Crystal	Space group	Case	Method	Remark	Result	experimental value
Al3PSb2	P3m1	with the lattice vectors of Al3PAs2	TPSS	-	calculated minimum direct band gap 0.742 eV	-
LiI	Fm-3m	-	HSE06@PBE	-	calculated minimum direct band gap 5.458 eV	band gap = 6.0 eV
beta-cristobalite SiO2	I-42d	at 4 GPa	HSE06@PBE	-	calculated minimum direct band gap 8.302 eV	SiO2 (P42/mnm) at ambient pressure: optical gap = 8.75 eV (single crystal, 290 K, optical absorption threshold)
BaAg2As2	I4/mmm	-	PET-OMat-S (machine-learned potential)	-	volume 24 Å^3/atom	volume = 23.02 Å³/atom (295 K, diffraction)
L10 PdCd	-	-	PBEsol	without LO-TO splitting	highest phonon wavenumber at q = 0 (without LO–TO splitting) 186 cm⁻¹	-
TaNbC	P3m1	periodic 1/1 multilayer	PBEsol	-	crystal density 11.54 g cm⁻³; average nearest-neighbour interatomic distance 2.178 angstrom; lattice parameter along the a axis 3.103 angstrom; unit-cell edge length c 4.937 angstrom; mean separation ⟨d⟩ between tantalum and its 3 closest neighbors 2.174 angstrom; mean separation ⟨d⟩ between niobium and its 3 closest neighbors 2.185 angstrom	-
face-centered cubic aluminium	-	9 GPa	PBEsol	-	volume 15 Å^3/atom	Al (Fm-3m) at ambient pressure: volume = 16.60 Å³/atom (diffraction)
Li2PdGa	F-43m	-	PBEsol	-	density of states within about 0.2 eV of the Fermi energy 0.357 states/eV per atom; mean magnitude of the group velocity on the Fermi surface 8.648 10⁵ m/s; G_H 31.68 GPa; Young's modulus (Voigt–Reuss–Hill average) 83.57 GPa; c11 93.84 GPa; c12 68.54 GPa	-
WC-type molybdenum monophosphide	-	-	MACE-MPA-0 (machine-learned potential)	-	volume 14 Å^3/atom	volume = 14.35 Å³/atom (diffraction)
Zn4TeO3	P-43m	-	r2SCAN	-	calculated bandgap energy 0.0 eV	-
fluorite-type PtGa2	Fm-3m	biaxial ε_∥ = -3%, (110) plane	PBEsol	-	density of states within about 0.2 eV of the Fermi energy 0.370 states/eV per atom; mean magnitude of the group velocity on the Fermi surface 10.61 10⁵ m/s; Drude plasma energy ħω_p averaged over directions 8.311 eV; product of resistivity and electron mean free path, averaged over directions 8.039 10⁻¹⁶ Ω m²; mean in-plane stress σ_∥ (positive = tensile) -5.119 GPa	-
HgZn2S2Te	P3m1	-	Stillinger-Weber (force field)	without LO-TO splitting	highest phonon wavenumber at q = 0 (without LO–TO splitting) 416 cm⁻¹	-
Mg3NF3	Pm-3m	biaxial ε_∥ = +2.4%, (111) plane	PET-OMAD-S (machine-learned potential)	without LO-TO splitting	highest phonon wavenumber at q = 0 (without LO–TO splitting) 570 cm⁻¹	-
NaInSe2	R-3m	-1.2% biaxial strain in the (0001) plane	PBEsol	-	c33 65.81 GPa; c44 23.44 GPa; strain energy per atom 2.638 meV atom⁻¹; mean in-plane stress σ_∥ (positive = tensile) -1.291 GPa; Poisson's ratio (Voigt–Reuss–Hill average) 0.256; longitudinal wave speed c_L in a polycrystal 3.928 km/s	-
zinc-blende ZnSe	F-43m	-	HSE06@PBE	-	calculated minimum direct band gap 2.371 eV	band gap = 2.8 eV (bulk)
Pt2Si	I4/mmm	+2.25% uniaxial strain along [100]	PBE	-	volume 16 Å^3/atom	unstrained Pt2Si (I4/mmm): volume = 15.49 Å³/atom (diffraction)
delafossite copper(I) gallium oxide	-	-	HSEsol	-	calculated minimum direct band gap 3.739 eV	CuGaO2 (Pna21): band gap = 1.47 eV (powder, diffuse reflectance absorption edge)
zinc-blende InP	F-43m	-1.2% uniaxial strain along [110]	PBEsol	-	effective mass of electrons 0.05 m₀	unstrained InP (F-43m): electron mass = 0.078 m_e (Γ valley)
Sr2PdO3	Immm	-	HSE03	-	calculated minimum direct band gap 1.999 eV	-
cubic perovskite CsCdBr3	Pm-3m	-	SCAN	-	heat of formation -1.6 eV per atom	CsCdBr3 (P63/mmc): formation enthalpy = -743 kJ/mol (powder, 298.1 K, solution calorimetry)
C15 Laves phase BaPt2	-	-	PET-OMAD-S (machine-learned potential)	-	longitudinal wave speed c_L in a polycrystal 3.490 km/s; transverse wave speed c_T in a polycrystalline solid 1.766 km/s; θ_D^el 214.9 K	-
Al3BN2P2	P-4m2	under uniaxial strain of +2.4% in the [001] direction	PBEsol	-	G_H 92.22 GPa; Young's modulus (Voigt–Reuss–Hill average) 228.6 GPa; c11 295.6 GPa; c12 38.11 GPa; c13 106.2 GPa; c33 224.1 GPa	-
KO3Br	R3m	-	PBE	-	heat of formation -0.5 eV per atom	formation enthalpy = -360.2 kJ/mol (298 K)
L10 PtZn	-	7.5 GPa	LDA	-	lowest zone-centre optic mode frequency (negative when imaginary) 178.7 cm⁻¹	-